DFT results

crystal & symmetry & case & method & result & lab value \\
\hline
mercury gallium sulfide & #40 & +1.2% biaxial strain in the (001) plane & PET-OMAD-S (machine-learned potential) & volume 22.6 Å³/atom & unstrained HgGa2S4 (I-4): volume 22.21 Å³/atom (diffraction) \\
Co-Cu-Al compound CoCuAl & #216 & +1.5% biaxial strain in the (111) plane & DFT (LDA) & magnetic moment 0.19 μB/atom & - \\
TaW$_{3}$S$_{4}$Se$_{4}$ & #156 & -0.5% uniaxial strain along [1-100] & PBE+D3(BJ) & density of states within about 0.4 eV of the Fermi level 0.196 states/eV per atom; energy relative to the unstrained cell 0.303 meV/atom; uniaxial stress, positive in tension -1.027 GPa & - \\
BaCaNb$_{2}$O$_{6}$ (barium calcium niobium oxide) & #123 & -4.5% biaxial strain in the (001) plane & PET-OMat-S (machine-learned potential) & volume 12.9 Å³/atom & - \\
In2Ga2SSe3 & P3m1 & -1% uniaxial strain along [11-20] & SevenNet-0+D3(BJ) (machine-learned potential) & lowest optical phonon at the zone centre (negative if imaginary) 16.54 cm⁻¹ & - \\
Fe-Co-Ni compound Fe$_{6}$Co$_{5}$Ni & #65 & +1% biaxial strain in the (100) plane & DFT-PBE & lattice constant a 5.606 Å; lattice constant b 17.13 Å; lattice constant c 2.892 Å; density 8.232 g/cm³; mean distance to the nearest neighbour 2.463 Å; shortest distance from Ni to its first shell of neighbours 2.479 Å & - \\
Zn$_{2}$SSe & #8 & - & HSE06@PBE & calculated band gap 2.75 eV & - \\
platinum ditelluride & #227 & - & MACE-MPA-0 (machine-learned potential) & volume 29.1 Å³/atom & PtTe2 (P-3m1): volume 24.43 Å³/atom (diffraction) \\
Zr$_{2}$PbSiO$_{8}$ & #119 & +2.4% uniaxial strain along [001] & PET-MAD-S 1.6 (machine-learned potential) & volume 12.6 Å³/atom & - \\
Ga$_{5}$AlP$_{2}$As$_{4}$ & #146 & at 2 GPa & DFT-PBE & hole mass (harmonic mean over directions) 0.174 m_e & - \\
ε-titanium(II) hydride & - & - & DFT (r2SCAN) & bulk modulus 150 GPa & bulk modulus 142 GPa (powder, synchrotron X-ray diffraction to 90 GPa) \\
Bi$_{3}$Sb (bismuth antimonide) & #6 & - & DFT-PBEsol & lattice constant a 4.642 Å; lattice constant b 4.476 Å; lattice constant c 6.459 Å; density 9.276 g/cm³; mean distance to the nearest neighbour 3.018 Å; β of the conventional cell 93.05 ° & - \\
Bi-Cd compound Bi$_{2}$Cd & #139 & on the lattice of Bi2Pd & DFT (LDA) & density of states within about 0.2 eV of the Fermi level 0.455 states/eV per atom; mean Fermi velocity 10.78 10⁵ m/s & - \\
PbCdSe$_{2}$ (lead cadmium selenide) & #187 & on the lattice of PbZnSe2 & DFT (r2SCAN) & calculated band gap 0.00 eV & - \\
NaNdS$_{2}$ (sodium neodymium sulfide) & #166 & - & DFT-PBE & volume 24.5 Å³/atom & - \\
Zn3Al2Ge3N8 & Cmm2 & at 7.5 GPa & DFT-PBEsol & volume 10.9 Å³/atom & - \\